{"compound": "Fe2CoPd", "space_group": "P4/mmm, no. 123", "system": "shear strain of +1.5% between the [100] and [001] directions", "method": "PBEsol", "net magnetic moment [μB/atom]": 1.84}
{"compound": "H4MnO2Br2", "space_group": "C2/m", "system": "+2% uniaxial strain along [010]", "method": "HSE06", "remark": "not the ground state", "net magnetic moment [μB/atom]": 0.56}
{"compound": "Pt2NiCu3", "space_group": "P-3m1, no. 164", "system": "+2% (0001) biaxial strain", "method": "LDA", "net magnetic moment [μB/atom]": 0.15}
{"compound": "MnAuZn2", "space_group": "P4/mmm, no. 123", "method": "r2SCAN+rVV10", "net magnetic moment [μB/atom]": 0.79}
{"compound": "Pb2TiRuO6", "space_group": "Pmm2, no. 25", "system": "+1.6% equibiaxial strain in (001), other strain components zero", "method": "PBE", "net magnetic moment [μB/atom]": 0.10}
{"compound": "Co2ZrWO8", "space_group": "Amm2, no. 38", "method": "r2SCAN+rVV10", "remark": "not the ground state", "net magnetic moment [μB/atom]": 0.67}
{"compound": "ordered Mn2Ga0.5Al0.5C2", "space_group": "C2/m, no. 12", "method": "PBE", "remark": "not the ground state", "net magnetic moment [μB/atom]": 0.93}
{"compound": "CuCo2O4", "space_group": "Fd-3m, no. 227", "system": "+1.6% equibiaxial strain in (001), other strain components zero", "method": "PBE", "net magnetic moment [μB/atom]": 0.14}
{"compound": "B2 MnZn", "space_group": "Pm-3m, no. 221", "system": "-0.8% (001) biaxial strain", "method": "PW91", "net magnetic moment [μB/atom]": 0.00}
{"compound": "NiFe7", "space_group": "Cmmm, no. 65", "system": "same cell size and shape as NiCu7", "method": "WC", "net magnetic moment [μB/atom]": 2.25}
{"compound": "FeCoPtNi", "space_group": "Pmm2, no. 25", "expt.": "Fe0.25Co0.25Ni0.25Pt0.25 (alloy, Fm-3m): saturation moment per atom 1.456 μB (50 K, isothermal magnetization curve)", "method": "r2SCAN", "net magnetic moment [μB/atom]": 1.49}
{"compound": "KFeSe2", "space_group": "C2/c", "method": "PBEsol+U", "net magnetic moment [μB/atom]": 0.00}
{"compound": "monoclinic FeNbO4", "space_group": "P2/c, no. 13", "method": "AM05", "remark": "not the ground state", "net magnetic moment [μB/atom]": 0.83}
{"compound": "alpha-MnS", "space_group": "Fm-3m, no. 225", "system": "P = 3 GPa", "method": "PBE", "remark": "not the ground state", "net magnetic moment [μB/atom]": 2.16}
{"compound": "VNiSi", "space_group": "F-43m, no. 216", "system": "+4.5% (111) biaxial strain", "method": "LDA", "net magnetic moment [μB/atom]": 0.31}
{"compound": "cubic double perovskite Ba2CaOsO6", "system": "P = 3 GPa", "method": "PBEsol", "net magnetic moment [μB/atom]": 0.16}